We ran r²SCAN+D3(BJ) on normal spinel Al2MgO4 and found that its atomic volume is 9 Å^3/atom. In the lab, it shows a volume of 9.45 Å³/atom (diffraction).
We ran DFT (LDA) on Cs2Ge2Cl3Br3 [Cm] (biaxial ε∥ = +2.4%, (001) plane) and found that its unit cell dimension a is 7.677 Å, its unit cell dimension b is 7.657 Å, its c lattice constant is 10.50 Å, its density is 4.076 g/cm3, its avg. NN distance rNN is 2.751 Å and its shortest Cs–neighbor distance in the first coordination shell is 3.674 Å.
We ran MEAM (force field) on Fe5Mn3 [Cmm2] (remark: without LO-TO splitting) and found that its highest-frequency Γ mode without LO–TO splitting is 270 cm^-1.
When NiFe4 [Fmmm] is calculated with MACE-MPA-0 (machine-learned potential), the arithmetic mean of the Voigt and Reuss shear moduli is 73.69 GPa, the VRH-averaged elastic modulus E is 196.2 GPa, the polycrystalline Poisson's ratio ν (Hill average) is 0.331, the polycrystalline longitudinal elastic wave velocity vl is 6.072 km/s, the transverse wave speed cT in a polycrystalline solid is 3.049 km/s and the Debye temperature derived from elastic moduli is 446.9 K.
When Ta2O5 [Cmmm] (biaxial ε∥ = -1.2%, (001) plane) is calculated with PET-MAD-S 1.6 (machine-learned potential), the strain energy is 7.129 meV per atom and the mean in-plane normal stress in the tension-positive convention is -7.105 GPa.
We ran AM05 on ordered Hf0.5Zr0.5O2 [P-4m2] (strained +1.2% in shear between [001] and [110]) and found that its calculated Eg (direct) is 4.252 eV.
When ordered Hf0.5Ti0.5O2 [P-421m] ([100] axis strained by +1%, remaining dimensions unchanged) is calculated with rev-vdW-DF2, the harmonic average of the effective mass of holes over crystal directions is 2.316 m0, the strain energy is 0.934 meV per atom and the longitudinal stress in uniaxial tension (+) or compression (−) is 2.630 GPa.
When In3Bi [Fm-3m] is calculated with DFT-PBEsol (remark: without LO-TO splitting), the highest-frequency Γ mode without LO–TO splitting is 82 cm^-1.
We ran DFT-PBE on Sc2InAl3N6 [Amm2] (+1% biaxial strain in the (001) plane) and found that its atomic volume is 11 Å^3/atom.
We ran EAM (force field) on TaTi [P3m1] and found that its atomic volume is 18 Å^3/atom.
We ran PBE+D3(BJ) on ordered HfBr1.5Cl1.5 [Cm] (biaxial ε∥ = +1%, (001) plane) and found that its calculated band gap Eg is 0.0 eV.
When In2Ga2PSb3 [R3m] is calculated with DFT-PBEsol, the enthalpy of formation is 0.0 eV per atom.
We ran DFT (LDA) on ordered Cd0.5Zn0.5Se [R3m] and found that its calculated band gap Eg is 0.6 eV. In experiments on Cd0.5Zn0.5Se (alloy, F-43m), the band gap is 2.1 eV (experimental value quoted from Adachi's 2009 compilation).
When Pb2ZrSnO6 [Amm2] is calculated with PET-OMAD-S (machine-learned potential), the atomic volume is 14 Å^3/atom.
When MgCaTe2Se8 [I-4] (at 8 GPa) is calculated with r²SCAN+rVV10, the density of states within about 0.4 eV of the Fermi energy is 0.376 states/eV per atom.
When Mn [Im-3m] (at 6 GPa) is calculated with DFT-PBEsol (remark: doubtful), the net magnetic moment μ is 0.6 Bohr magnetons per atom.